cubic WSe3 (space group Pm-3m), +2.4% (001) biaxial strain by vdW-DF-cx (remark: doubtful: the k-mesh, or the interpolation on it, may be too coarse; without LO-TO splitting) -> highest optical phonon frequency at Γ 250 cm⁻¹
tetragonal NiCo3Fe2 (space group P4mm) by SevenNet-0 (machine-learned potential) -> cell volume per atom 11.1 Å³/atom
hexagonal PdBaO3 (space group P6_3mc) by PBEsol -> lowest optical-branch frequency at the BZ center (negative for an imaginary mode) 82.31 cm⁻¹, mean high-frequency relative permittivity 5.710, isotropically averaged refractive index n(λ → ∞) 2.389
Mg4ZnS5 (space group R3m) by PBEsol -> C13 40.53 GPa, C33 104.2 GPa, C44 16.40 GPa, VRH Poisson's ratio 0.351, longitudinal wave velocity of the polycrystalline aggregate 5.979 km/s, shear sound speed (polycrystalline) 2.862 km/s
Mg2SSe (space group P-4m2), +0.5% biaxial strain in the (100) plane by TASK -> calculated lowest direct band-gap energy E_dir 4.968 eV
rhombohedral GeGa2Te4 (space group R-3m) by r2SCAN+rVV10 -> theoretical density 6.337 g/cm³, mean NN distance 2.780 Å, a-axis length 4.041 Å, c 40.16 Å, mean distance between the gallium site and the 6 closest atoms 2.877 Å
tetragonal Sn2Ru2LaCa (space group P4mm) by mBEEF -> DOS near EF (about ±0.2 eV) 0.559 states/eV per atom
rhombohedral SnPbNa2Cl6 (space group R3) by PBEsol -> E_f -1.41 eV per atom
trigonal Zn2Cd4Se5Te (space group P3m1), pressure: 0.5 GPa by r2SCAN0 -> calculated bandgap energy 1.69 eV
Ag3BiTe4 (space group I4/mmm), on the lattice of In3BiTe4 by HSE06 (remark: doubtful) -> DOS near EF (about ±0.2 eV) 0.634 states/eV per atom
trigonal Al2Ga3BAs6 (space group P3m1) by MS2 -> directionally averaged hole effective mass (harmonic mean) 0.172 m_e
cubic Zn4SiGeO8 (space group F-43m) by rigid-ion Morse (force field) (remark: without LO-TO splitting) -> highest optical phonon frequency at Γ 910 cm⁻¹
tetragonal AgRuLu2C (space group P4/mmm) by PBEsol+DMFT -> long-time d-shell moment in the paramagnet (maximum over sites) 0.098 μB, maximum short-time (τ = 0) d-shell moment 1.515 μB, ratio of the quasiparticle effective mass to the band mass 1.052
monoclinic Al2Mn5 (space group C2/m), pressure: 6 GPa by CHGNet 0.3.0 (machine-learned potential) -> lowest optical-branch frequency at the BZ center (negative for an imaginary mode) 110.5 cm⁻¹
trigonal Sr2BaO3 (space group P-3m1) by r2SCAN -> calculated bandgap energy 3.18 eV
MoHf2C3 (space group P3m1) by r2SCAN -> E_f -0.19 eV per atom
cubic RhIrHfMg (space group F-43m) by r2SCAN -> DOS near EF (about ±0.2 eV) 0.175 states/eV per atom, mean magnitude of the group velocity on the Fermi surface 4.444 10⁵ m/s, Drude plasma energy ħω_p averaged over directions 2.318 eV, ρ0λ averaged over transport directions 53.20 10⁻¹⁶ Ω m²
SnHfSi2O7 (space group C2) by r2SCAN (remark: doubtful: two programs disagree under PBEsol) -> εs 31.2
rhombohedral Ni4CaO8 (space group R-3m), +0.5% (0001) biaxial strain by PBEsol -> net spin moment 0.14 Bohr magnetons per atom
orthorhombic SiS2 (space group Pnnm) by PBEsol (remark: without LO-TO splitting) -> highest optical phonon frequency at Γ 507 cm⁻¹; vs measured: SiS2 (bulk chain structure of edge-sharing tetrahedra, Ibam): highest zone-centre phonon = 630 cm⁻¹ (Raman)
In2PN (space group P-4m2) by r2SCAN -> maximum phonon frequency at Γ (simulation cell) 464.0 cm⁻¹, mixing energy relative to InP and InN in the F-43m structure 156.1 meV per atom
monoclinic Cd2Li2RbKO4 (space group Cm) by r2SCAN+D3(BJ) -> directionally averaged hole effective mass (harmonic mean) 1.070 m_e
trigonal HfZnN2 (space group P3m1) by HISS -> calculated bandgap energy 3.94 eV
monoclinic Ga4BrCl3 (space group Cm) by rVV10 -> average distance from Cl to its 2 nearest neighbors 2.466 Å, average distance from Br to its 2 nearest neighbors 2.599 Å